Simulation summary

Crystal	Symmetry	System	Functional	Remark	Result
Ca3GaN3	P63/m	-	DFT (r2SCAN)	-	formation energy -0.96 eV/atom
LaCuS2	P2_1/c, no. 14	-	the study of doping limits (r2SCAN, against HSE06's band edges)	-	p-type pinning level E_pin − E_VBM 0.15 eV; n-type dopability limit below the conduction-band minimum (CBM) 1.096 eV
Zr10Al6N	P-31m	no spin	DFT (r2SCAN)	-	formation energy -0.16 eV/atom
ZnIn2SnAs4	I-42m, no. 121	O interstitial defect (O_{i})	the study of a defect (r2SCAN+rVV10, against HSE06's band edges)	-	ΔEf of the defect at midgap under optimal growth conditions for its formation 1.62 eV; midgap interstitial formation energy E_form relative to the elemental phase -1.11 eV
Ba7CrTi20O36	P1, no. 1	-	r2SCAN+U	the magnetic order is undecided	maximum magnetic moment on an individual atom 3.00 μ_B; spontaneous magnetization 0.00 T; E(lowest non-FM order) − E(FM) -16 meV per magnetic atom
NaBaIrH6	F-43m	-	hybrid DFT (HSE06)	-	computed bandgap energy 4.55 eV
Zr3TiMo8O32	C2	-	r2SCANh	-	computed SOC-corrected band gap 3.91 eV; density ρ 4.76 g/cm^3; formation energy with respect to competing phases 23 meV/atom
Cd2SnSiAs4	I-4	-	r2SCAN+rVV10, Reuss's bound at 300 K	-	Reuss bulk modulus KR at 300 K (r2SCAN) 62.1 GPa
langasite-type La3Ga5HfO14	-	-	an estimate of Ce³⁺'s light (PBEsol ΔSCF and a learned potential's force constants, scaled to measurement)	-	predicted energy of the 5d–4f luminescence of Ce³⁺ 3.28 eV
Fe4CoGa2	R-3m	(0001) surface	RPBE	-	nitrogen adsorption energy calculated with the RPBE functional 0.16 eV
orthorhombic BeSiN2	Pna21	-	derived from HSE06, and from the study of self-trapping (r2SCAN, with the carrier's self-interaction removed), with any spin-orbit correction	-	computed conduction band minimum relative to the small hole polaron level, with any spin-orbit correction to Eg 5.20 eV
beta-Al2TiO5	Cmcm	(011) surface	r2SCAN+rVV10	-	electron affinity (semilocal DFT) 3.64 eV; ionization energy (IE) calculated with a semilocal XC functional 7.10 eV
In2HfS3	P2_1/m, no. 11	-	DFT (r2SCAN)	-	mean atomic volume 25.4 Å3/atom
Ca2ZrTiGe2O10	P-1, no. 2	-	DD-r2SCANH with spin-orbit coupling	-	computed bandgap energy 6.08 eV
Ba7Sr8BiO2(O2)15	P1, no. 1	-	DFT (r2SCAN)	-	mean atomic volume 15.7 Å3/atom
NaTa3N5	Cmcm, no. 63	-	DFT-PBEsol	-	bulk modulus 223 GPa